We ran DFT-PBEsol on iridium trifluoride [R-3c] and found that its mass per unit volume is 8.539 g/cm³, its average nearest-neighbor distance is 2.011 Å, its a-axis length is 4.939 Å, its cell length c is 13.77 Å and its average Ir-site bond length (6 nearest neighbors) is 2.011 Å. Experiment gives it a = 4.93, c = 13.83 Å (VF3 type).
When beta-cristobalite-type germanium dioxide [I-42d] is calculated with DFT-PBE, the cell volume per atom is 16.6 Å³ per atom. Experimentally, GeO2 (P42/mnm) has a volume of 9.23 Å³/atom (diffraction).
We ran DFT-PBEsol on rock-salt lithium chloride [Fm-3m] ((110) biaxial strain, ε = -1.5%) and found that its lowest zone-center optical phonon frequency (negative if imaginary) is 212.3 cm-1.
When defect chalcopyrite cadmium gallium selenide is calculated with PET-OMAD-S (machine-learned potential), the G$_{Hill}$ is 19.90 GPa, the VRH-averaged elastic modulus E is 50.29 GPa, the c$_{11}$ is 52.00 GPa, the c$_{12}$ is 22.46 GPa, the c$_{13}$ is 29.43 GPa and the c$_{33}$ is 53.02 GPa.
When lanthanum(III) selenide [P-3m1] is calculated with DFT-PBEsol (remark: without LO-TO splitting), the highest Γ-point phonon frequency is 175 cm-1.
We ran DFT-PBEsol on 2H-zinc sulfide (external pressure of 10 GPa) (remark: without LO-TO splitting) and found that its highest Γ-point phonon frequency is 390 cm-1. When ZnS (F-43m) at ambient pressure is measured, the highest zone-centre phonon is 276.9 cm⁻¹ (inelastic neutron scattering at room temperature).
We ran LDA (VWN) on CsCl-type LaAg [Pm-3m] and found that its average DOS within approximately ±0.2 eV of the Fermi level is 1.090 states/eV per atom and its mean magnitude of the group velocity on the Fermi surface is 4.466 10⁵ m/s.
We ran DFT-r2SCAN on AlB2-type magnesium diboride [P6/mmm] (+1.6% strain along the [0001] axis, no transverse cell relaxation) and found that its ρ$_{ab}$ (phonon-limited, 300 K) is 7.104 μΩ-cm, its e-ph resistivity at 300 K (I ∥ c) is 7.185 μΩ-cm, its EPC constant λ is 0.706 and its mean free path of electrons at 300 K is 17.29 nm. As measured, unstrained MgB2 (P6/mmm) has a resistivity of 16 μΩ cm (single crystal, 270 K, approximate) and an electron–phonon coupling constant of 0.9 (by McMillan's formula, from measured Tc and average phonon energy, mu* = 0.1 assumed).